DFT results

Compound & Space group & Case & experiment & Method & Remark & Result \\
\hline
HfSTe & No. 11 & - & - & rev-vdW-DF2 & - & formation energy -1.26 eV per atom \\
SrZrTi2O7 & C2 & on the lattice of CaZrTi2O7 & - & optB88-vdW & doubtful & mean electron effective mass 2.28 electron masses \\
Ag₅Sn₃ & No. 12 & - & - & r²SCAN & - & density 9.020 g/cm³; mean distance to the nearest neighbour 2.910 Å; lattice constant a 13.32 Å; lattice constant b 3.098 Å; lattice constant c 9.740 Å; β of the conventional cell 124.9 ° \\
Hf₄RhCu & No. 65 & - & - & LDA & - & formation energy -0.39 eV per atom \\
Sc₄Mn₂Fe₂Si₃Ge & No. 6 & - & - & r²SCAN & - & net magnetic moment 0.97 μB per atom \\
magnesium titanate (MgTiO₃) & No. 99 & - & MgTiO3 (R-3): volume = 10.26 Å³/atom (diffraction) & MS2 & - & volume 12.3 Å³ per atom \\
MgTiNi₄ & No. 216 & - & - & SevenNet-l3i5 (machine-learned potential) & - & formation energy -0.35 eV per atom \\
Pd6NiAg & P4/mmm & - & - & MACE-MPA-0 (machine-learned potential) & - & elastic constant C44 73.88 GPa; Poisson's ratio (Hill average) 0.350; longitudinal speed of sound in a polycrystal 4.295 km/s; transverse speed of sound in a polycrystal 2.064 km/s; elastic Debye temperature 278.5 K \\
hexagonal Li3Sb & P63/mmc & +2.4% biaxial strain in the (0001) plane & - & PET-MAD-S 1.6 (machine-learned potential) & - & energy relative to the unstrained cell 5.942 meV/atom; mean in-plane stress, positive in tension 1.909 GPa \\
InCdSb & No. 160 & - & - & HSE06 & - & density of states within about 0.2 eV of the Fermi level 0.381 states/eV per atom \\
Co₇Ag & No. 225 & - & - & MACE-MPA-0 (machine-learned potential) & - & lowest optical phonon at the zone centre (negative if imaginary) 73.03 cm⁻¹ \\
Zr₃VMoC₅ & No. 8 & - & - & PET-OMat-S (machine-learned potential) & - & volume 11.6 Å³ per atom \\
Ti₂AuNiCu₂In₂ & No. 115 & - & - & SevenNet-l3i5 (machine-learned potential) & - & volume 15.8 Å³ per atom \\
VFe₂Ni₃ & No. 123 & - & - & v2-sregTM & - & density of states within about 0.2 eV of the Fermi level 0.688 states/eV per atom; spin polarisation near the Fermi level -9.26 %; largest spin moment on one atom 2.602 μB \\
In₃GaBN₅ & No. 160 & - & - & r²SCAN & - & mean electron effective mass 0.08 electron masses \\
ZrW₃ & No. 71 & - & - & r²SCAN & - & volume 17.2 Å³ per atom \\